Simulation summary

HISS gives Hg1 In4 P4 Se1 in R3m a calculated smallest direct gap of 1.492 eV and a hole mass (harmonic mean over directions) of 0.226 m_e.
HSE06 gives Ba1 In3 La1 Zn1 in P3m1 a volume of 30.1 Å³ per atom.
PBEsol gives Sc5AuS8 in F-43m a bulk modulus of 83 GPa.
SOGGA11 gives Al1 B1 N2 in R3m ((0001) biaxial strain, ε = +2%) an energy relative to the unstrained cell of 11.17 meV/atom and a mean in-plane stress, positive in tension of 10.97 GPa.
PBEsol predicts that lanthanum orthovanadate (LaVO4) in P2/c (constrained to the LaTaO4 lattice) has a calculated smallest direct gap of 2.189 eV.
SevenNet-l3i5 (machine-learned potential) predicts that Nb1 Ta2 W5 in P-4m2 has a bulk modulus of 280 GPa.
PET-MAD-S 1.6 (machine-learned potential) predicts that yttrium monoaluminate (YAlO3) in Imma (-1% strain applied along the [100] axis) has an energy relative to the unstrained cell of 1.143 meV/atom and a uniaxial stress, positive in tension of -3.668 GPa.
r²SCAN predicts that Al4 Pb1 in I4/m has a lowest optical phonon at the zone centre (negative if imaginary) of 97.07 cm⁻¹.
r²SCAN gives AuCuIn2O4 in P-6m2 (at 4 GPa) a lattice constant a of 3.271 Å, a lattice constant c of 11.93 Å, a density of 8.328 g/cm³ and a mean distance to the nearest neighbour of 1.986 Å.
PBEsol gives Al1 Ga5 P3 Sb3 in P3m1 an elastic constant C44 of 33.08 GPa, a Poisson's ratio (Hill average) of 0.259, a Vickers hardness (empirical estimate) of 5.574 GPa, a longitudinal speed of sound in a polycrystal of 4.881 km/s, a transverse speed of sound in a polycrystal of 2.783 km/s and an elastic Debye temperature of 318.3 K.
r²SCAN gives Ba1 Ge1 Mg4 Si2 in P4/mmm a formation energy of -0.40 eV per atom.
HSE06 predicts that Hf2 N1 Pd1 in R-3m has a density of states within about 0.2 eV of the Fermi level of 0.428 states/eV per atom and a mean Fermi velocity of 5.087 10⁵ m/s.
evGW0@PBEsol gives Hf2 S6 Zr1 in Cm a calculated band gap of 1.99 eV.
PBEsol gives Bi2 Mg1 Rb2 Sr1 in P-4m2 a mean electron effective mass of 0.09 electron masses.
HSE06 gives Al1 Mg2 Zn3 in R-3m ((0001) in-plane biaxial strain of +1.6%, no out-of-plane cell relaxation) a calculated band gap of 0.00 eV.
MS0 gives HfRh2Zn in Fm-3m a calculated band gap of 0.00 eV.
HSE06 predicts that Na2AcYS4 in P2/m (at 3 GPa) has a lattice constant a of 6.864 Å, a lattice constant b of 4.099 Å, a lattice constant c of 7.132 Å, a density of 4.323 g/cm³, a mean distance to the nearest neighbour of 2.806 Å and a shortest distance from Y to its first shell of neighbours of 2.735 Å.
BEEF-vdW predicts that Ba1 Ni2 Si2 Sr1 in Imma has a calculated band gap of 0.00 eV.
r²SCAN+SOC gives Bi1 Na2 Se4 Y1 in P2/m a hole mass (harmonic mean over directions) of 0.466 m_e.
HSE06 gives As1 Zr3 in Pm-3n a density of states within about 0.2 eV of the Fermi level of 1.040 states/eV per atom, a shear modulus (Hill average) of 34.58 GPa, a Young's modulus (Hill average) of 93.86 GPa, an elastic constant C11 of 209.8 GPa, an elastic constant C12 of 59.13 GPa and an elastic constant C44 of 19.29 GPa.
r²SCAN gives alpha-trisilicon tetranitride in P31c ((11-20) biaxial strain, ε = +3%) a lowest optical phonon at the zone centre (negative if imaginary) of 209.3 cm⁻¹, a mean electronic relative permittivity of 4.089 and a long-wavelength refractive index (mean over directions) of 2.022. In experiments on unstrained Si3N4 (P63/m), the electronic permittivity is 4. In experiments on unstrained Si3N4 (α, P31c), the refractive index is 2.1 (single crystal).
PET-MAD-S 1.6+D3(BJ) (machine-learned potential) predicts that Cu2SiO3 in Cmc21 (+1.6% biaxial strain in the (100) plane) has a volume of 12.6 Å³ per atom.
r²SCAN+D3(BJ)-ATM+SOC predicts that Cs1 K2 O4 P1 in I-42m (at a pressure of 5 GPa) has a calculated smallest direct gap of 5.191 eV.
HSE06 gives Ga5P4Sb in Cm (on the lattice of Ga5As4Sb) a calculated smallest direct gap of 0.964 eV.